Calculated properties

Calculations on Ag3O4 (No. 223) with DFT-PBE yield a bulk modulus of 124 GPa.

With the Hubbard-I limit (on PBEsol, with multiplets scaled to measurement), we obtain for Bi3CuSm5 (No. 193) a height of the empty 4f level above the Fermi level of 0.49 eV and a valence of the lanthanide in the Hubbard-I limit of 3.

With r²SCAN+U, we obtain for Rb3NiO6 (No. 2) a volume of 19.8 Å³ per atom.

Calculations on Cu2NiMn2 (No. 12) with DFT (r2SCAN) yield a shear modulus of 67 GPa and a Young's modulus of 173 GPa.

With hybrid DFT (HSE06), we obtain for PbRbCl3 (No. 62) a computed least direct gap of 4.99 eV.

Calculations on TaAl2O5F (No. 12) with r²SCAN+D4 yield a volume of 11.0 Å³ per atom.

Calculations on PtSrSi2As (No. 107) with DFT (r2SCAN) yield a volume of 19.5 Å³ per atom.

Calculations on Sr4FeRuO8 (Cmmm) with r²SCAN+U yield a largest atomic moment of 3.94 μB, a magnetisation of 0.00 T and a lead of parallel spins over the best other order of -11 meV per magnetic atom.

Calculations on KSiBO4 (No. 173) with DFT-PBE yield a net moment of 0.00 μB per atom.

With DFT (r2SCAN), we obtain for NiBa2Rb4Cs3 (No. 12) an energy of formation of 0.04 eV per atom.

With DFT (r2SCAN), we obtain for InAuYb (No. 189) a volume of 23.0 Å³ per atom. Experimentally, it has a volume of 23.02 Å³/atom (diffraction).

Calculations on Nb2EuBaO6 (No. 123) with DFT (r2SCAN) (remark: the magnetic order is undecided) yield a net moment of 0.67 μB per atom.

Calculations on KSc(CO3)2 (R-3) with r²SCAN+rVV10 yield a density of 2.72 g/cm³ and a cohesive energy of 6.07 eV/atom.

With r²SCAN+rVV10, we obtain for β-MoCl3 a density of 3.71 g/cm³, an energy above competing phases of -89 meV/atom and a cohesive energy of 3.75 eV/atom. In experiments on MoCl3 (α, C2/m), the density is 3.74 g/cm³.

With hybrid DFT (HSE06), we obtain for PdMnF6 (No. 225) a volume of 15.4 Å³ per atom.

With r²SCAN+U, we obtain for Tc2V2O9 (No. 71) an energy of formation of -2.00 eV per atom.

With DFT-PBE, we obtain for Bi3Zr5 (No. 15) an energy of formation of -0.34 eV per atom.

With DFT-PBE, we obtain for AlTlI4 (No. 121) a density of 4.23 g/cm³, an energy above competing phases of 7 meV/atom and a cohesive energy of 2.50 eV/atom.

With Boltzmann equation in PET-MAD, on a structure that the potential relaxed and DFT didn't, we obtain for Tl2TeSe4 (C2/m) (temperature: 200) a mean lattice thermal conductivity at 200 K by the Boltzmann equation in a learned potential of 0.54 W/(m K), a lattice thermal conductivity in its best direction at 200 K by the Boltzmann equation in a learned potential of 0.68 W/(m K), a lattice thermal conductivity in its worst direction at 200 K by the Boltzmann equation in a learned potential of 0.39 W/(m K), a ratio of the best direction's lattice thermal conductivity to the worst's at 200 K by the Boltzmann equation in a learned potential of 1.75, a mean lattice thermal conductivity with one isotope of each element at 200 K by the Boltzmann equation in a learned potential of 0.55 W/(m K) and a mean width of the phonons, as a share of their frequency, at 200 K by the Boltzmann equation in a learned potential of 5.6 %.

With HSE06, on the structure from r²SCAN, we obtain for CuBS2 (No. 122) an electronic permittivity in HSE06 of 6.88.

With DFT (r2SCAN), we obtain for K2Mn3FeAs4 (P42/mcm) a volume of 22.8 Å³ per atom.

Calculations on CuPmSi (No. 194) with DFT (r2SCAN) yield a volume of 19.9 Å³ per atom.

Calculations on α-Sb2O3 with hybrid DFT (HSE06) yield a computed least direct gap of 4.51 eV. Measurements on Sb2O3 (Pccn) find a band gap of 3.32 eV (powder, UV-Vis diffuse reflectance).

Calculations on Al3BN4 (Pmn21) with hybrid DFT (HSE06) yield a computed least direct gap of 6.04 eV.

With r²SCAN+rVV10, we obtain for Co3Ni11Na3O28 (No. 1) a volume of 11.4 Å³ per atom.

With r²SCAN+rVV10, we obtain for Mn3CoTlO8 (No. 8) a shear modulus of 70 GPa and a Young's modulus of 185 GPa.

Calculations on CrAgSe2 (No. 160) with r²SCAN+rVV10 yield an energy of formation of -0.57 eV per atom.

With PBE+U linear response, Monte Carlo, we obtain for MoW2O6 (No. 136) (transition: Curie) a Curie temperature by linear response of 327 K.

Calculations on (C2H6SBr)2(TeBr6) (P-1) with r²SCAN+D4 yield an energy above competing phases of 20 meV/atom.

Calculations on CrFeO3 (No. 14) (transition: Néel) with r²SCAN+U fit to orders yield a mean-field Néel temperature by the fit to orders of 684 K and a Curie-Weiss temperature by the fit to orders of -778 K.

With DFT (r2SCAN), we obtain for PbIrLi (No. 62) a net moment of 0.00 μB per atom.

With DFT (r2SCAN), we obtain for double perovskite AlSr2SbO6 an energy of formation of -2.79 eV per atom.